First-principles data

formula  symmetry  case  experiment  functional  remark  calculated band gap [eV]
HfRhGe  No. 189  (0001)-plane biaxial strain: +2.25%  -  r²SCAN  -  0.00
Sn2Si2CGe3  No. 160  biaxially strained by -3% in the (0001) plane, cell otherwise fixed  -  PBEsol  -  0.00
Sn2SSeTe2  No. 156  keeping the Pt2SSeTe2 lattice  -  optB88-vdW  -  0.00
trigonal Te  -  -  band gap 0.33 eV (0 K)  AM05  doubtful: so small a gap may close between the k-points  0.03
Ba2FeNbO6  No. 123  biaxially strained by +1.6% in the (110) plane, cell otherwise fixed  -  PBEsol  -  0.00
SrCN2  No. 166  keeping the CaCN2 lattice  -  GLLB-SC  -  6.76
BaSrTi2O6  Amm2  +1% biaxial strain in the (010) plane, other dimensions held  Ba0.5Sr0.5TiO3 (alloy, Pm-3m): optical gap 3.05 eV (film, spin-coated at 5500 rpm on Si, annealed at 850 C, Tauc plot from reflectance)  rev-vdW-DF2  -  2.03
monoclinic LiBO2  -  -  optical gap 7.56 eV (vacuum-UV transmission cutoff)  PBEsol  -  5.52
MgZnO2  Cm  +1% biaxial strain in the (010) plane  Mg0.5Zn0.5O (alloy): band gap 4.5 eV (film)  LDA  -  1.67
NbRu  Pm-3m  on the lattice of ZrRu  -  PBEsol  -  0.00
GaAlPSb  No. 156  (0001)-plane biaxial strain: +3%  -  PBE+D3(BJ)  -  0.00
Cu2TaNbO6  No. 146  -  -  PBEsol  -  0.51
CdZnTe2  No. 115  (110)-plane biaxial strain: +2.4%  -  PBE0@PBE  -  2.20
Ge2Sn5C5  No. 156  at a pressure of 1 GPa  -  PBEsol  -  0.00
YAl3O6  C2/m  -3.6% biaxial strain in the (001) plane  -  HSE06@PBE  -  6.71
TaWMo2S8  No. 25  +1.6% strain applied along the [001] axis  -  LDA  -  0.00
VFeSb  F-43m  on the lattice of NbFeSb  -  r²SCAN  doubtful  0.00
Ni2AgSn  No. 216  -  -  PBE  -  0.00
cubic PbHfO3  -  -  PbHfO3 (perovskite, Pbam): band gap 3.4 eV (optical measurement)  PBE  -  2.39
Zr3Si3N8  P-6  -  -  r²SCAN  -  2.50
AuS2  No. 69  -  -  LDA  doubtful: it relaxed to a cell whose proportions differ from the given one's by over 8%  0.00
sulvanite-type Cu3TaSe4  No. 215  under uniaxial strain of +2.4% in the [111] direction, other dimensions fixed  unstrained Cu3TaSe4 (P-43m): band gap 2.35 eV  PBE0  -  3.26
Ti4Si3Ge  No. 10  +0.75% strain applied along the [100] axis  -  LDA  -  0.00
GeSiO4  No. 65  (001)-plane biaxial strain: +1%  -  PBE0@PBE  -  5.67